PET-OMat-S (machine-learned potential) gives ordered Ga0.5Al0.5N (space group P3m1, trigonal) (+0.75% (0001) biaxial strain) a strain energy of 1.659 meV/atom and a half-trace of the in-plane stress tensor (compression negative) of 3.118 GPa.
LDA predicts that a sheet of InB2N3 (+3% uniaxial strain in its plane, at right angles to a shortest lattice vector, other dimensions held) has a strain energy of 18.93 meV/atom and a 2D uniaxial stress σ (positive in tension) of 5.811 N/m.
In the lab, Li2AgAl (F-43m) shows a volume of 16.00 Å³/atom (diffraction). GGA-PBE predicts that Li2AgAl (space group Fm-3m, cubic) has a cell volume per atom of 15.4 Å^3/atom.
SevenNet-0 (machine-learned potential) predicts that HfO2 (space group Pca21) (-1% biaxial strain in the (001) plane) has a strain energy of 3.097 meV/atom and a half-trace of the in-plane stress tensor (compression negative) of -4.467 GPa.
GGA-PBEsol gives CdHg2Zn2Te5 (space group Imm2, orthorhombic) (+1.5% strain applied along the [100] axis) a longest Zn–neighbour distance in the first coordination sphere of 2.673 Å and an average strain perpendicular to the loading direction of -0.481 %.
LDA gives PbZnSSe (space group P3m1, trigonal) (ε = +3% along [0001], all other strain components zero) a computed band gap of 0.44 eV.
GFN1-xTB (tight binding) gives ordered Si0.5Ge0.25Sn0.25 (space group P3m1, trigonal) a frequency of the lowest Γ-point optical mode (negative values denote imaginary frequencies) of 35.84 cm⁻¹.
MACE-MPA-0 (machine-learned potential) predicts that Ca3GeSe4 (space group Pmmm) (remark: without LO-TO splitting) has a highest optical phonon frequency at Γ of 220 cm⁻¹.
GGA-PBE predicts that Ni4B3 (space group C2/c, monoclinic) (ε_biax = +2% in the (100) plane, all other strains zero) has an average nearest-neighbor distance ⟨dNN⟩ of 2.013 Å, a min. B–1NN distance of 1.881 Å and a longest B–neighbour distance in the first coordination sphere of 2.145 Å.
HSE03 gives an atomically thin sheet of manganese monotelluride (MnTe) (lattice parameters set to CuTe values) a computed band gap of 0.00 eV.
GGA-PBE gives 4H-copper (remark: without LO-TO splitting) a highest optical phonon frequency at Γ of 237 cm⁻¹.
GGA-PBEsol predicts that LuH3O3 (space group P6_3, hexagonal) (+1.5% (11-20) biaxial strain) has a computed band gap of 3.73 eV.
r²SCAN gives Tl3VF8 (space group Cmcm, orthorhombic) a total magnetic moment per atom of 0.00 μ_B/atom.
GGA-PBEsol predicts that ordered Hf0.25Ti0.75Si2 (space group Amm2, orthorhombic) has an a-axis lattice constant of 7.160 Å, a cell length b of 3.562 Å, a unit-cell edge length c of 13.65 Å, a mass density of 5.217 g cm⁻³, an average nearest-neighbor distance ⟨dNN⟩ of 2.501 Å and a min. Si–1NN distance of 2.379 Å.
Experiment gives unstrained Lu2Si2O7 (C2/m) an optical gap of 7.15 eV (10 K, exciton peak in synchrotron VUV luminescence excitation). GGA-PBEsol predicts that lutetium disilicate (Lu2Si2O7) (space group C2/m, monoclinic) (-1.2% strain applied along the [100] axis) has a computed band gap of 4.66 eV.
r²SCAN predicts that TiTaC2 (space group R-3m, rhombohedral) (lattice parameters set to ZrTaC2 values) has an average nearest-neighbor distance ⟨dNN⟩ of 2.288 Å and an average of the 6 shortest interatomic distances from the Ti site of 2.295 Å.
RPBE gives GeSi5C6 (space group P31m, trigonal) a cell volume per atom of 11.0 Å^3/atom.
In the lab, Sb (Pm-3m) at ambient pressure shows a volume of 31.55 Å³/atom (diffraction). LAK predicts that simple cubic elemental antimony (P = 1 GPa) has a cell volume per atom of 30.9 Å^3/atom.
rev-vdW-DF2 predicts that TiMoTe4 (space group P-3m1, trigonal) (-3% (0001) biaxial strain) has a DOS within ~0.4 eV of EF of 0.535 states/eV per atom and a half-trace of the in-plane stress tensor (compression negative) of -3.206 GPa.
GGA-PBEsol predicts that MnFeCoNi (space group Amm2, orthorhombic) has a computed band gap of 0.00 eV.
PET-OMAD-S (machine-learned potential) predicts that Mg2GeSiN4 (space group Pc, monoclinic) (+2% strain applied along the [100] axis) has a strain energy of 3.476 meV/atom and a tension-positive uniaxial stress of 5.034 GPa.
HSE predicts that PbSiP2 (space group R3m, rhombohedral) (P = 2 GPa) has a computed minimum direct energy gap of 1.698 eV.
GGA-PBEsol predicts that HfZr2TiSi4 (space group Pmm2, orthorhombic) (P = 9 GPa) has a cell volume per atom of 15.5 Å^3/atom.
r2SCAN+D3(BJ) gives ordered In1.5Ga0.5O3 (space group R3, rhombohedral) (+2.4% (0001) biaxial strain) a computed band gap of 1.79 eV.